According to DFT (PBE), LuOI (lutetium oxyiodide) (space group P4/nmm) has a volume per atom of 25.9 Å3/atom. In the lab, it shows a volume of 22.80 Å³/atom (293 K, diffraction).
According to r2SCAN+U, Cd$_2$V$_2$O$_7$ (cadmium pyrovanadate) (space group C2/m) has an enthalpy of formation of -2.08 eV atom⁻¹.
According to HSE06 hybrid DFT, Bi4Se3S3 (space group Pmn21) has a calculated energy gap of 1.60 eV.
At the DFT (PBE) level, CoHfTiO$_5$ (space group Cmc2$_1$) shows a volume per atom of 12.6 Å3/atom.
According to HSE06 hybrid DFT, SrAg$_2$SiSe$_4$ (space group I$\bar{4}$2m) has a calculated energy gap of 0.95 eV.
At the r2SCAN meta-GGA level, YInN$_2$ (space group R$\bar{3}$m) shows an enthalpy of formation of -0.95 eV atom⁻¹.
At the r2SCAN+rVV10 level, CuCoO$_2$(OH)$_2$ (space group Pm) shows an enthalpy of formation of -1.06 eV atom⁻¹.
According to r2SCAN meta-GGA, Rb$_2$Hg(SeO$_3$)$_2$ (space group R$\bar{3}$m) has a shear modulus of 14 GPa and a modulus of elasticity in tension of 39 GPa.
According to r2SCAN meta-GGA, Rh$_3$IrBiSb$_3$ (space group Pm) has a calculated energy gap of 0.00 eV.
According to r2SCAN+rVV10, Hf$_2$Sn$_2$S$_5$ (space group C2/m) has a density ρ of 5.74 g/cm3, an energy above the convex hull of competing phases of 113 meV per atom, a cohesive energy of 5.18 eV atom⁻¹ and an electronic density of states at the Fermi level N(E$_F$) of 0.08 per eV per atom.
At the DFT-LDA level, Ag$_2$SO$_4$ (silver sulphate) (space group Fddd) shows a volume per atom of 12.8 Å3/atom. Experiment gives Ag2SO4 (Fddd) a volume of 13.40 Å³/atom (diffraction).
At the r2SCAN+rVV10 level, BaGa$_2$Te$_4$ (space group I422) shows a density ρ of 5.37 g/cm3, an energy above the convex hull of competing phases of 7 meV per atom and a cohesive energy of 3.54 eV atom⁻¹.
According to r2SCAN+rVV10, Ga$_2$SO$_2$F$_4$(SO$_4$)$_2$ (space group P1) has a volume per atom of 12.6 Å3/atom.
At the r2SCAN meta-GGA level, VW$_2$P (space group I$\bar{4}$2m) shows a volume per atom of 14.0 Å3/atom.
At the r2SCAN+U level, La$_2$CrOI$_6$ (space group P2$_1$/m) shows a density ρ of 3.72 g/cm3 and an energy above the convex hull of competing phases of 101 meV per atom.
According to r2SCAN+rVV10, CsBaAu$_3$Sb$_2$ (space group R$\bar{3}$m) has a density ρ of 7.96 g/cm3 and a cohesive energy of 3.47 eV atom⁻¹.